{"compound": "rammelsbergite (nickel diarsenide)", "space_group": "Pnnm, orthorhombic", "measured": "density = 7.1 g/cm³ (rammelsbergite, specific gravity), a = 4.79 Å (oP6, on the paper's own axes)", "method": "PBE", "ρ [g/cm³]": 6.910, "mean distance to the closest neighbouring atom [angstrom]": 2.365, "a-axis length [angstrom]": 4.779, "lattice constant b [angstrom]": 5.834, "unit-cell parameter c [angstrom]": 3.595, "As-site bond length averaged over the 4 nearest neighbours [angstrom]": 2.419}
{"compound": "LaPd3N2I2", "space_group": "Cc", "method": "PBE", "ρ [g/cm³]": 6.334, "mean distance to the closest neighbouring atom [angstrom]": 2.220, "a-axis length [angstrom]": 11.63, "lattice constant b [angstrom]": 11.67, "unit-cell parameter c [angstrom]": 5.903, "∠(a, c) of the conventional cell [°]": 104.4}
{"compound": "VFeMn2O6", "space_group": "P4/mmm, tetragonal", "method": "PBEsol", "ρ [g/cm³]": 5.081, "mean distance to the closest neighbouring atom [angstrom]": 1.974, "a-axis length [angstrom]": 3.728, "unit-cell parameter c [angstrom]": 7.351, "Mn-site bond length averaged over the 12 nearest neighbours [angstrom]": 2.630}
{"compound": "Al2GaP3", "space_group": "P3m1, trigonal", "method": "PBEsol", "ρ [g/cm³]": 2.946, "mean distance to the closest neighbouring atom [angstrom]": 2.363, "a-axis length [angstrom]": 3.861, "unit-cell parameter c [angstrom]": 9.457, "Ga-site bond length averaged over the 4 nearest neighbours [angstrom]": 2.362}
{"compound": "AlGa2P3", "space_group": "Cc, monoclinic", "method": "PBEsol", "ρ [g/cm³]": 3.551, "mean distance to the closest neighbouring atom [angstrom]": 2.355, "a-axis length [angstrom]": 11.52, "lattice constant b [angstrom]": 6.654, "unit-cell parameter c [angstrom]": 7.401, "∠(a, c) of the conventional cell [°]": 121.3}
{"compound": "rutile WO2", "space_group": "P42/mnm", "measured": "WO2 (P21/c): density = 11.05 g/cm³", "method": "PBE", "ρ [g/cm³]": 10.63, "mean distance to the closest neighbouring atom [angstrom]": 1.983, "a-axis length [angstrom]": 4.994, "unit-cell parameter c [angstrom]": 2.703, "W-site bond length averaged over the 6 nearest neighbours [angstrom]": 2.031}
{"compound": "ThCo2Ge2", "space_group": "P4/nmm", "method": "r2SCAN", "ρ [g/cm³]": 10.03, "mean distance to the closest neighbouring atom [angstrom]": 2.531, "a-axis length [angstrom]": 4.160, "unit-cell parameter c [angstrom]": 9.476, "average distance from the Co site to the atoms in its nearest-neighbour shell [angstrom]": 2.391}
{"compound": "NbVO4", "space_group": "Cmmm", "method": "PBEsol", "remark": "not the ground state", "ρ [g/cm³]": 5.372, "mean distance to the closest neighbouring atom [angstrom]": 1.965, "a-axis length [angstrom]": 6.536, "lattice constant b [angstrom]": 6.621, "unit-cell parameter c [angstrom]": 2.969, "Nb-site bond length averaged over the 6 nearest neighbours [angstrom]": 2.001}
{"compound": "In (indium)", "space_group": "I-43d, cubic", "system": "-3% biaxial strain parallel to (001)", "measured": "unstrained In (I4/mmm): density = 7.279 g/cm³ (initial density of shock samples)", "method": "r2SCAN", "ρ [g/cm³]": 7.289, "mean distance to the closest neighbouring atom [angstrom]": 3.137, "shortest In nearest-neighbour distance [angstrom]": 3.137, "longest In bond length in the first coordination shell [angstrom]": 3.253, "lattice strain Δd/d_0 of the (001) planes [%]": 4.792}
{"compound": "ScAlP2", "space_group": "P4/mmm", "method": "PBEsol", "ρ [g/cm³]": 3.212, "mean distance to the closest neighbouring atom [angstrom]": 2.568, "a-axis length [angstrom]": 3.631, "unit-cell parameter c [angstrom]": 5.249, "P-site bond length averaged over the 6 nearest neighbours [angstrom]": 2.587}
{"compound": "FeZrN2Cl", "space_group": "F222", "method": "PBEsol", "ρ [g/cm³]": 4.760, "mean distance to the closest neighbouring atom [angstrom]": 2.007, "a-axis length [angstrom]": 5.068, "lattice constant b [angstrom]": 5.114, "unit-cell parameter c [angstrom]": 11.34, "Fe-site bond length averaged over the 2 nearest neighbours [angstrom]": 1.810}
{"compound": "Tl2SbBi", "space_group": "P4/mmm", "method": "PBE+D3(BJ)", "ρ [g/cm³]": 10.34, "mean distance to the closest neighbouring atom [angstrom]": 3.327, "a-axis length [angstrom]": 4.706, "unit-cell parameter c [angstrom]": 5.363, "Tl-site bond length averaged over the 12 nearest neighbours [angstrom]": 3.487}
{"compound": "VHfO4", "space_group": "I-4m2, tetragonal", "method": "PBE", "ρ [g/cm³]": 6.451, "mean distance to the closest neighbouring atom [angstrom]": 1.969, "a-axis length [angstrom]": 3.874, "unit-cell parameter c [angstrom]": 10.06, "V-site bond length averaged over the 6 nearest neighbours [angstrom]": 1.963}
{"compound": "L12 InLa3", "measured": "a = 5.07 Å (L1_2)", "method": "PBEsol", "ρ [g/cm³]": 7.214, "mean distance to the closest neighbouring atom [angstrom]": 3.510, "a-axis length [angstrom]": 4.964, "In-site bond length averaged over the 12 nearest neighbours [angstrom]": 3.510}
{"compound": "PbZrO3", "space_group": "I4/m", "measured": "PbZrO3 (Pbam): density = 8.3 g/cm³", "method": "r2SCAN", "ρ [g/cm³]": 6.652, "mean distance to the closest neighbouring atom [angstrom]": 2.028, "a-axis length [angstrom]": 13.18, "unit-cell parameter c [angstrom]": 3.981, "Zr-site bond length averaged over the 4 nearest neighbours [angstrom]": 2.017}
{"compound": "Pb2HgS3", "space_group": "P-3m1", "method": "PBE", "ρ [g/cm³]": 7.847, "mean distance to the closest neighbouring atom [angstrom]": 2.915, "a-axis length [angstrom]": 4.151, "unit-cell parameter c [angstrom]": 20.17, "Hg-site bond length averaged over the 6 nearest neighbours [angstrom]": 2.839}
{"compound": "InF3 (indium fluoride)", "space_group": "Pm-3m, cubic", "system": "-2% biaxial strain parallel to (110)", "measured": "unstrained InF3 (hexagonal, R-3c): density = 4.39 g/cm³ (298 K)", "method": "PBE", "ρ [g/cm³]": 3.954, "mean distance to the closest neighbouring atom [angstrom]": 2.075, "shortest In nearest-neighbour distance [angstrom]": 2.055, "longest In bond length in the first coordination shell [angstrom]": 2.096, "lattice strain Δd/d_0 of the (110) planes [%]": 1.915}
{"compound": "TlGaSSe", "space_group": "P-3m1", "method": "PBE+D3(BJ)", "ρ [g/cm³]": 6.218, "mean distance to the closest neighbouring atom [angstrom]": 2.539, "a-axis length [angstrom]": 3.844, "unit-cell parameter c [angstrom]": 16.07, "Tl-site bond length averaged over the 4 nearest neighbours [angstrom]": 2.669}
{"compound": "ScIn2Ga3N6", "space_group": "P31m", "method": "PBEsol", "ρ [g/cm³]": 5.959, "mean distance to the closest neighbouring atom [angstrom]": 1.989, "a-axis length [angstrom]": 5.772, "unit-cell parameter c [angstrom]": 5.485, "Ga-site bond length averaged over the 4 nearest neighbours [angstrom]": 1.993}
{"compound": "Au3Ag3Sb2", "space_group": "R3m, rhombohedral", "method": "PBEsol", "ρ [g/cm³]": 12.67, "mean distance to the closest neighbouring atom [angstrom]": 2.883, "a-axis length [angstrom]": 4.754, "unit-cell parameter c [angstrom]": 23.27, "Sb-site bond length averaged over the 8 nearest neighbours [angstrom]": 2.911}
{"compound": "NaKSb2O6", "space_group": "R3, rhombohedral", "method": "PBE", "ρ [g/cm³]": 4.378, "mean distance to the closest neighbouring atom [angstrom]": 2.115, "a-axis length [angstrom]": 5.452, "unit-cell parameter c [angstrom]": 17.75}
{"compound": "V4CN3", "space_group": "Cmmm, orthorhombic", "method": "PBE", "ρ [g/cm³]": 6.078, "mean distance to the closest neighbouring atom [angstrom]": 2.036, "a-axis length [angstrom]": 5.827, "lattice constant b [angstrom]": 8.264, "unit-cell parameter c [angstrom]": 2.925, "V-site bond length averaged over the 6 nearest neighbours [angstrom]": 2.065}
{"compound": "MnPd", "space_group": "P4/mmm, tetragonal", "measured": "a = 2.877, c = 3.585 Å (diffraction)", "method": "PBEsol", "ρ [g/cm³]": 9.609, "mean distance to the closest neighbouring atom [angstrom]": 2.671, "a-axis length [angstrom]": 2.773, "unit-cell parameter c [angstrom]": 3.627, "Pd-site bond length averaged over the 12 nearest neighbours [angstrom]": 2.705}
{"compound": "ordered Na0.5Li1.5Se", "space_group": "Cmme, orthorhombic", "method": "PBEsol", "ρ [g/cm³]": 1.961, "mean distance to the closest neighbouring atom [angstrom]": 2.430, "a-axis length [angstrom]": 7.731, "lattice constant b [angstrom]": 9.111, "unit-cell parameter c [angstrom]": 9.702, "Na-site bond length averaged over the 2 nearest neighbours [angstrom]": 2.725}
{"compound": "NaOH (sodium hydroxide)", "space_group": "R3m, rhombohedral", "measured": "NaOH (Cmcm): density = 2.03 g/cm³", "method": "PBEsol", "ρ [g/cm³]": 2.197, "mean distance to the closest neighbouring atom [angstrom]": 1.399, "a-axis length [angstrom]": 3.760, "unit-cell parameter c [angstrom]": 7.407, "closest interatomic contact involving sodium [angstrom]": 2.231}
{"compound": "Zr2IrRuNi2Si4", "space_group": "C222", "method": "PBE", "ρ [g/cm³]": 7.955, "mean distance to the closest neighbouring atom [angstrom]": 2.453, "a-axis length [angstrom]": 5.409, "lattice constant b [angstrom]": 10.08, "unit-cell parameter c [angstrom]": 5.404, "Ir-site bond length averaged over the 4 nearest neighbours [angstrom]": 2.360}
{"compound": "cubic antiperovskite Na3OCl", "system": "-2% biaxial strain parallel to (001)", "method": "LDA", "ρ [g/cm³]": 2.448, "mean distance to the closest neighbouring atom [angstrom]": 2.340, "shortest Cl nearest-neighbour distance [angstrom]": 3.040, "longest Cl bond length in the first coordination shell [angstrom]": 3.083, "lattice strain Δd/d_0 of the (001) planes [%]": 0.779}
{"compound": "BaSb2", "space_group": "Pa-3, cubic", "method": "PBEsol", "ρ [g/cm³]": 4.823, "mean distance to the closest neighbouring atom [angstrom]": 2.927, "a-axis length [angstrom]": 8.065, "closest interatomic contact involving barium [angstrom]": 3.439}
{"compound": "ordered Cd0.25Zn0.75O", "space_group": "P1, triclinic", "system": "P1 ordering, 42% unlike pairs", "method": "PBEsol", "ρ [g/cm³]": 6.009, "mean distance to the closest neighbouring atom [angstrom]": 1.996, "a-axis length [angstrom]": 3.309, "lattice constant b [angstrom]": 5.767, "unit-cell parameter c [angstrom]": 6.317}
{"compound": "In4Ga4P5As3", "space_group": "P1", "method": "PBE", "ρ [g/cm³]": 4.711, "mean distance to the closest neighbouring atom [angstrom]": 2.470, "a-axis length [angstrom]": 7.143, "lattice constant b [angstrom]": 8.214, "unit-cell parameter c [angstrom]": 8.240}
{"compound": "LiBiO2", "space_group": "P4mm", "method": "PBE+D3(BJ)", "ρ [g/cm³]": 7.433, "mean distance to the closest neighbouring atom [angstrom]": 2.051, "a-axis length [angstrom]": 3.939, "unit-cell parameter c [angstrom]": 3.571, "Li-site bond length averaged over the 4 nearest neighbours [angstrom]": 1.988}
{"compound": "AlGa3InP5", "space_group": "Imm2, orthorhombic", "method": "PBE", "ρ [g/cm³]": 3.828, "mean distance to the closest neighbouring atom [angstrom]": 2.408, "a-axis length [angstrom]": 3.953, "lattice constant b [angstrom]": 3.956, "unit-cell parameter c [angstrom]": 28.07, "P-site bond length averaged over the 4 nearest neighbours [angstrom]": 2.426}